MgHg4Te5 (I-4m2) was studied in a fit to the RPA's screening (on r2SCAN's bands), where its inverse screening length equals 1.10 Å⁻¹. an orthorhombic ZnSnAsP(011) slab (I2$_{1}$2$_{1}$2$_{1}$) was studied in r²SCAN, where its E$_{surf}$ equals 0.74 J m⁻². Within HSE, rhombohedral CdInPSe (R3m) is found to have a theoretical E$_{g}$^dir of 1.30 eV. tetragonal ordered Cd$_{0.75}$Zn$_{0.25}$S (I$\bar{4}$2m) was studied in r2SCAN+rVV10, where its highest principal lattice thermal conductivity (LTC) at room temperature from an r2SCAN phonon BTE calculation equals 8.29 W m⁻¹ K⁻¹. Within phonons at Γ and the response to a field (r2SCAN+rVV10), monoclinic ordered GeSe$_{0.5}$S$_{0.5}$ (P2$_{1}$/m) is found to have a static relative permittivity supplied to AMSET of 18.9 and a ħω_po of 30 meV. A (110) slab of tetragonal MoB (molybdenum monoboride) (I4$_{1}$/amd) was studied in r²SCAN, where its E$_{surf}$ equals 2.80 J m⁻². rhombohedral Li$_{7}$TaO$_{6}$ (lithium tantalum oxide) (R3) was studied in r²SCAN, where its density ρ equals 4.21 g/cm^3, its E$_{compound}$ − E$_{competing}$ phases equals 36 meV atom⁻¹ and its E$_{coh}$ per atom equals 4.94 eV/atom. Within Boltzmann equation in r2SCAN, tetragonal Pb$_{3}$Cu$_{6}$ZnFe$_{2}$S$_{12}$ (I$\bar{4}$) (remark: without scattering by electrons or spins; metallic, and in good metals electrons carry most of the heat; the lattice part leaves out scattering by electrons, so may be too high) is found to have a κ$_{L}$ anisotropy (max/min) at room temperature from the r²SCAN phonon BTE of 1.52, a lattice thermal conductivity along the least conductive direction at room temperature (BTE, r2SCAN) of 1.82 W m⁻¹ K⁻¹ and a directionally averaged lattice contribution to the thermal conductivity at room temperature (DFT, r2SCAN) of 2.45 W m⁻¹ K⁻¹. Within r²SCAN, hexagonal Ti$_{4}$GaC$_{3}$ (titanium gallium carbide) (P6$_{3}$/mmc) is found to have a density ρ of 5.18 g/cm^3, an E$_{compound}$ − E$_{competing}$ phases of -3 meV atom⁻¹, an E$_{coh}$ per atom of 6.49 eV/atom and a DOS at E$_{F}$ of 0.22 per eV per atom. Within r²SCAN, monoclinic AgAuO$_{2}$ (silver gold oxide) (C2/m) is found to have a volume per atom of 14.5 A^3/atom. Ga4Se3S (P63mc) was studied in r2SCAN+rVV10, where its a-axis lattice thermal conductivity at room temperature (r2SCAN, phonon BTE) equals 25.20 W m⁻¹ K⁻¹, its lattice thermal conductivity along the b axis at room temperature (BTE, r2SCAN) equals 25.20 W m⁻¹ K⁻¹, its c-axis lattice thermal conductivity at room temperature from the Boltzmann transport equation with r2SCAN equals 0.94 W m⁻¹ K⁻¹, its Λ$_{50}$ at room temperature (phonon BTE, r2SCAN) equals 108.5 nm, its Tr(κ$_{L}$)/3 of the isotopically pure material at room temperature (BTE, r2SCAN functional) equals 18.09 W m⁻¹ K⁻¹ and its relative weight of four-phonon processes in the scattering of heat-conducting phonons at room temperature (r2SCAN Boltzmann transport) equals 9.0 %. Within Boltzmann equation in r2SCAN, monoclinic MnScO$_{3}$ (manganese scandium oxide) (P2$_{1}$/c) (remark: without scattering by spins) is found to have a κ$_{L}$ anisotropy (max/min) at room temperature from the r²SCAN phonon BTE of 1.43, a lattice thermal conductivity along the least conductive direction at room temperature (BTE, r2SCAN) of 2.52 W m⁻¹ K⁻¹ and a mean κ$_{lat}$ at room temperature obtained by solving the phonon Boltzmann equation with r2SCAN force constants of 3.16 W m⁻¹ K⁻¹. tetragonal Cu$_{2}$MgSiS$_{4}$ (I$\bar{4}$2m) was studied in HSE, where its lattice thermal conductivity along the most conductive direction at room temperature from the Boltzmann transport equation with HSE06 equals 5.71 W m⁻¹ K⁻¹. Sc3GaO6 (R-3) was studied in G0W0@r2SCAN, with spin-orbit coupling where it matters, at 300 K, where its valence-band density of states mass from G₀W₀ equals 13.11 m0. Within r2SCAN+rVV10, from the Fermi surface, tetragonal ZrAl$_{2}$Ge (zirconium aluminum germanide) (I4/mmm) is found to have a ⟨ω$_{p}$⟩ of 4.53 eV. Within r²SCAN, trigonal In$_{2}$Ga$_{4}$O$_{9}$ (indium gallium oxide) (P$\bar{3}$c1) is found to have a modulus of rigidity (G) of 84 GPa and a modulus of elasticity of 223 GPa. Within r2SCAN+U, triclinic Fe$_{7}$Ti$_{3}$O$_{15}$ (iron titanium oxide) (P$\bar{1}$) is found to have a heat of formation of -2.23 eV/atom. Within HSE, ZnSiAs2 (P-4m2) is found to have a theoretical bandgap of 0.86 eV. As measured, ZnSiAs2 (I-42d) has a band gap of 1.74 eV (experimental pseudodirect gap quoted from Landolt-Börnstein). Within r2SCAN+rVV10, hexagonal Ni$_{4}$InSb (nickel indium antimonide) (P$\bar{6}$m2) is found to have a density ρ of 9.71 g/cm^3, an E$_{compound}$ − E$_{competing}$ phases of 95 meV atom⁻¹, an E$_{coh}$ per atom of 4.26 eV/atom and a DOS at E$_{F}$ of 0.62 per eV per atom. Within GGA-PBEsol, the (11-20) surface of Ti4V3 (R-3m) is found to have a workfunction of 4.50 eV. Within r²SCAN, Ca3Al2O6 (P1) is found to have a highest Γ-point phonon frequency without LO–TO splitting of 858 cm-1, a wavenumber of the most intense Raman band in the 120–400 cm⁻¹ region of 163 cm-1, a differential Raman cross-section per unit volume of the most intense peak between 120 and 400 cm⁻¹ of 5.1 10⁻⁹ per cm and steradian, a peak area of the strongest Raman mode in the 120–400 cm⁻¹ region normalized to the area of the entire spectrum of 8 % and a combined scattering efficiency of all Raman peaks from 120 to 400 cm⁻¹ (longitudinal optical phonons omitted) of 35.3 10⁻⁹ per cm and steradian. monoclinic HfSe$_{3}$ (hafnium triselenide) (P2$_{1}$/m) was studied in r2SCAN+rVV10, where its theoretical bandgap equals 0.52 eV. In experiments on it, the optical gap is 1.02 eV (ZrSe3 type, diffuse reflectance spectroscopy). tetragonal intermetallic SmZrSn (I4/mmm) was studied in r²SCAN, where its density ρ equals 7.31 g/cm^3, its E$_{compound}$ − E$_{competing}$ phases equals 11 meV atom⁻¹ and its DOS at E$_{F}$ equals 0.51 per eV per atom. rhombohedral CdSnF$_{6}$ (cadmium tin fluoride) (R$\bar{3}$) was studied in r²SCAN, where its density ρ equals 4.78 g/cm^3, its E$_{compound}$ − E$_{competing}$ phases equals -72 meV atom⁻¹ and its E$_{coh}$ per atom equals 3.85 eV/atom. 3R-MoS2 (R3m) was studied in r2SCAN with independent particles and HSE06's gap, where its polarization anisotropy of the absorption onset equals 0.67 eV, its independent-particle electronic dielectric constant equals 12.01, its maximum theoretical power conversion efficiency (PCE) of a solar absorber layer 30 nm thick equals 7.86 % and its α(589 nm) equals 0.00 per μm. In experiments on MoS2 (P63/mmc), the electronic permittivity is 15.2 (single crystal, in the basal plane, oscillator fit to polarized infrared reflectance). hexagonal Ca$_{2}$Au$_{6}$Si$_{3}$ (calcium gold silicide) (P$\bar{6}$2m) was studied in r²SCAN, where its volume per atom equals 19.7 A^3/atom. hexagonal Al$_{5}$C$_{3}$N (P6$_{3}$/mmc) was studied in HSE, where its theoretical E$_{g}$^dir equals 3.07 eV. trigonal ScTi$_{2}$N$_{3}$ (scandium titanium nitride) (P$\bar{3}$m1) was studied in anisotropic Eliashberg theory in r2SCAN, where its Tc within anisotropic Migdal-Eliashberg theory at the r2SCAN level equals 5.1 K. Within r2SCAN+U, orthorhombic LiFeF$_{3}$ (lithium iron fluoride) (Cmc2$_{1}$) is found to have an incompressibility of 78 GPa. tetragonal intermetallic ScMg$_{2}$Sn (P4/mmm) was studied in the bands' velocities (r2SCAN, with PBEsol's spin-orbit correction), where its r2SCAN plasma energy including any spin-orbit correction equals 4.58 eV. Within r²SCAN, monoclinic Na$_{2}$Mg$_{2}$O$_{3}$ (sodium magnesium oxide) (P2$_{1}$/c) is found to have a volume per atom of 12.8 A^3/atom. Within r²SCAN, orthorhombic SrSb$_{3}$O$_{7}$ (Pnma) is found to have a total magnetic moment per atom of 0.00 Bohr magnetons per atom.